Simulation summary

At the GGA-PBEsol level, BaAl4 (Fmmm) shows a bulk elastic modulus of 55 GPa.

According to GGA-PBEsol, ScTiRu2 (P4/mmm) has a bulk elastic modulus of 195 GPa.

According to GGA-PBE, fcc elemental lithium has a bulk elastic modulus of 14 GPa. In the lab, Li (Im-3m) shows a bulk modulus of 11.6 GPa (300 K).

At the GGA-PBEsol level, SiGe3O8 (Immm) shows a bulk elastic modulus of 243 GPa.

According to PET-OMAD-S (machine-learned potential), A7 elemental antimony has a bulk elastic modulus of 38 GPa. Experiment gives Sb (R-3m) a bulk modulus of 38.3 GPa (measurement temperature between 1 and 300 K).

At the GGA-PBEsol level, NbRu2 (I4/mmm) shows a bulk elastic modulus of 266 GPa.

According to r²SCAN, TiTaC2 (P4/mmm) has a bulk elastic modulus of 304 GPa.

According to GGA-PBEsol, SrGaSiH (P3m1) (+3.6% biaxial strain in the (0001) plane) has a bulk elastic modulus of 43 GPa.

At the PET-OMAD-S (machine-learned potential) level, NbGa3 (I4/mmm) shows a bulk elastic modulus of 123 GPa.

At the GGA-PBEsol level, GaBP2 (P-4m2) shows a bulk elastic modulus of 117 GPa.

According to GGA-PBEsol, NiAs-type nickel monotelluride (P63/mmc) has a bulk elastic modulus of 119 GPa. In the lab, it shows a bulk modulus of 103 GPa.

At the GGA-PBEsol level, ScPd3 (Pm-3m) (on the lattice of YPd3) shows a bulk elastic modulus of 108 GPa.

At the LDA level, copper (Cu) shows a bulk elastic modulus of 199 GPa. Experimentally, it has a bulk modulus of 137.8 GPa.

At the PET-OMAD-S (machine-learned potential) level, Ca2AsBr (R-3m) shows a bulk elastic modulus of 31 GPa.

At the GGA-PBEsol level, HfTiB2 (P4/mmm) shows a bulk elastic modulus of 178 GPa.

According to GGA-PBEsol, ZrMoC2 (P-6m2) has a bulk elastic modulus of 293 GPa.

At the GGA-PBEsol level, Zn3HgS4 (P-43m) shows a bulk elastic modulus of 74 GPa.

At the PET-OMAD-S (machine-learned potential) level, SnSi7 (P-4m2) shows a bulk elastic modulus of 79 GPa.

At the GGA-PBEsol level, zinc blende magnesium telluride shows a bulk elastic modulus of 37 GPa.

According to GGA-PBEsol, Al2AsP (R-3m) has a bulk elastic modulus of 98 GPa.

At the PET-MAD-S 1.6 (machine-learned potential) level, AgAuSn (R3m) shows a bulk elastic modulus of 74 GPa.

According to GFN1-xTB (tight binding), Al4P3As (P-4m2) has a bulk elastic modulus of 70 GPa.

According to GGA-PBEsol, magnesium monoxide (MgO) (at 3 GPa) has a bulk elastic modulus of 170 GPa. In the lab, MgO (Fm-3m) at ambient pressure shows a bulk modulus of 160.3 GPa (ground-state structure, not zinc-blende).

At the GGA-PBEsol level, Zr2HfCN2 (I4/mmm) shows a bulk elastic modulus of 263 GPa.

According to GGA-PBEsol, Al4AsN3 (P-43m) has a bulk elastic modulus of 147 GPa.

According to GGA-PBEsol, gallium monoarsenide (GaAs) has a bulk elastic modulus of 70 GPa. Measurements on it find a bulk modulus of 75.5 GPa (zincblende, 300 K).

According to GGA-PBE, molybdenum (Mo) (at 2.5 GPa) has a bulk elastic modulus of 272 GPa. In the lab, Mo (Im-3m) at ambient pressure shows a bulk modulus of 272.5 GPa (298 K, isothermal).

According to PET-OMAD-S (machine-learned potential), rock salt potassium fluoride has a bulk elastic modulus of 31 GPa. Measurements on it find a bulk modulus of 30.5 GPa.

According to GGA-PBEsol, LaAl2As2 (P-3m1) has a bulk elastic modulus of 67 GPa.

At the GGA-PBEsol level, ZrTaSi2 (P4/mmm) shows a bulk elastic modulus of 144 GPa.

At the GGA-PBEsol level, delafossite silver indium oxide (R-3m) shows a bulk elastic modulus of 125 GPa.

At the GGA-PBEsol level, stishovite (SiO2) (P42/mnm) shows a bulk elastic modulus of 294 GPa. Measurements on SiO2 (P42/mnm) find a bulk modulus of 313 GPa (rutile type, single crystal, single-crystal XRD compression).